C18H10Cl2O2S2 in P-1, at p = 2 GPa / DD-RSH-CAM / calculated E_g^dir 2.800 eV [expt.: C18H10Cl2O2S2 (P-1) at ambient pressure: optical gap 2.08 eV (295 K, optical spectroscopy)]
CTe2 in Pbcn / HSE06+D3 / calculated E_g^dir 1.607 eV / hole conductivity effective mass (directional harmonic mean) 0.494 m_e
NaBrF2 in R-3m, at p = 5 GPa / GLLB-SC / calculated E_g^dir 2.937 eV
ferroelectric LiNbO3 / HSE06 hybrid DFT / calculated E_g^dir 5.000 eV [expt.: smallest direct gap 4.12 eV (optical absorption)]